According to PBEsol, gold copper antimonide (Au3Cu5Sb8) [No. 164] (-2% biaxial strain in the (0001) plane) has a volume of 20.0 Å³/atom. At the PBE level, Hf5C2N3 [No. 166] (-1.5% biaxial strain in the (0001) plane) shows a volume of 11.8 Å³/atom. At the PET-OMat-S (machine-learned potential) level, zincite (zinc monoxide) shows a volume of 12.4 Å³/atom. When ZnO (P63mc) is measured, the volume is 11.90 Å³/atom (293 K, diffraction). According to PBEsol, ordered Mg0.5Zn0.5O [No. 166] (-1% uniaxial strain along [0001]) has a volume of 9.5 Å³/atom. At the PET-OMat-S (machine-learned potential) level, AsMn2SbO6 [No. 160] (-3% biaxial strain in the (0001) plane) shows a volume of 13.1 Å³/atom. According to PBE, Al2AsP [P21/m] has a volume of 22.9 Å³/atom. At the PBE+D3(BJ) level, 2H-tungsten(IV) selenide (-2% biaxial strain in the (0001) plane) shows a volume of 19.2 Å³/atom. Experimentally, unstrained WSe2 (P63/mmc) has a volume of 20.26 Å³/atom (diffraction). At the PET-MAD-S 1.6 (machine-learned potential) level, stannite Cu2HgSiTe4 [No. 121] shows a volume of 28.1 Å³/atom. According to PBE, Sn2Si3 [Cm] (-1% biaxial strain in the (001) plane) has a volume of 26.1 Å³/atom. At the EAM (force field) level, Fe2Ta [P63/mmc] shows a volume of 13.0 Å³/atom. According to PW91, tantalum niobium carbide (TaNb2C3) [No. 71] has a volume of 11.3 Å³/atom. At the r2SCAN level, SnAlAsSe [No. 123] shows a volume of 22.4 Å³/atom. According to MEAM (force field), Al3Fe [Pm-3m] (-3.6% biaxial strain in the (110) plane) has a volume of 14.2 Å³/atom. At the PBE level, ordered Hf0.25Ti0.25Zr0.5S2 [No. 21] shows a volume of 23.3 Å³/atom. At the PBEsol level, Ga2AlBN4 [No. 8] shows a volume of 9.7 Å³/atom. At the vdW-DF2 level, ordered Li2Si0.5Ge0.5O3 [No. 8] (+1.2% uniaxial strain along [001]) shows a volume of 11.1 Å³/atom. At the rVV10 level, ordered Hf0.5Zr0.5SeTe [No. 10] (+1.2% uniaxial strain along [001]) shows a volume of 29.1 Å³/atom. According to LDA, cubic PbTiO3 [Pm-3m] has a volume of 11.7 Å³/atom. In experiments on PbTiO3 (P4mm), the volume is 12.67 Å³/atom (158 K, diffraction). According to r²SCAN+D3(BJ), ScB7P8 [Pmm2] has a volume of 16.6 Å³/atom. At the EAM (force field) level, the Fe-Pt-Ni compound FePt2Ni9 [No. 123] (+3% biaxial strain in the (110) plane) shows a volume of 11.7 Å³/atom. At the LDA+U+SOC level, half-Heusler titanium cobalt antimonide (at 2 GPa) shows a volume of 15.5 Å³/atom. According to LDA, titanium vanadium molybdenum nitride (Ti2VMoN2) [No. 44] has a volume of 11.4 Å³/atom. According to MACE-MPA-0 (machine-learned potential), ordered ZnSn0.5Ge0.5O3 [No. 146] (-0.8% biaxial strain in the (0001) plane) has a volume of 10.7 Å³/atom. At the PET-OMat-S (machine-learned potential) level, ordered Cd0.5Zn0.5O [No. 160] (+2% uniaxial strain along [0001]) shows a volume of 14.7 Å³/atom.